Computed values

Calculations on AgF4Sr in I4/mcm, No. 140 (on the lattice of CaAgF4) with r²SCAN yield a lowest zone-center optical phonon frequency (negative if imaginary) of 73.85 cm-1.
With r²SCAN, we obtain for Mg3PbSSe2Te in Cm, No. 8 a lowest zone-center optical phonon frequency (negative if imaginary) of 57.25 cm-1, an ε_∞ (isotropic average) of 5.596 and a mean long-wavelength refractive index of 2.366.
Calculations on AuMgSe4Zn2 in I-42m, No. 121 with HSE06 yield a lowest zone-center optical phonon frequency (negative if imaginary) of 38.51 cm-1.
With r²SCAN, we obtain for Ca2IO6Tl in R3, No. 146 a lowest zone-center optical phonon frequency (negative if imaginary) of 66.06 cm-1, an ε_∞ (isotropic average) of 3.811 and a mean long-wavelength refractive index of 1.952.
Calculations on HfZr4S10 in C2/m with rVV10 yield a lowest zone-center optical phonon frequency (negative if imaginary) of 52.13 cm-1.
Calculations on zinc-blende ZnS in F-43m (+2% uniaxial strain along [001]) with r²SCAN+D4 yield a lowest zone-center optical phonon frequency (negative if imaginary) of 274.7 cm-1, an ε_∞ (isotropic average) of 5.436, a mean long-wavelength refractive index of 2.331 and a n_e − n_o of 0.022. Experimentally, unstrained ZnS (F-43m) has an electronic permittivity of 5.13 and a refractive index of 2.37 (at 589 nm). Experimentally, unstrained ZnS (wurtzite, P63mc) has a size of the birefringence of 0.004 (single crystal, at 1400 nm).
Calculations on AsCu3Te4 in I-42m, No. 121 with r²SCAN (remark: metallic, and in good metals electrons carry most of the heat; the lattice part leaves out scattering by electrons, so may be too high) yield a lowest zone-center optical phonon frequency (negative if imaginary) of 56.99 cm-1, an orientation-averaged phonon thermal conductivity at room temperature of 6.330 W/(m·K), a κ_L perpendicular to c at room temperature of 6.696 W/(m·K), a κ_ph ∥ c at room temperature of 5.597 W/(m·K) and a κ_l,avg (300 K, no isotope scattering) of 6.433 W/(m·K). Experimentally, AsCu3Te4 (phase not stated) has a thermal conductivity of 5.9 W/(m K) (300 K).
Calculations on Co2Zn2Ge in P-3m1 (-2.4% uniaxial strain along [11-20]) with r²SCAN yield a lowest zone-center optical phonon frequency (negative if imaginary) of 116.5 cm-1.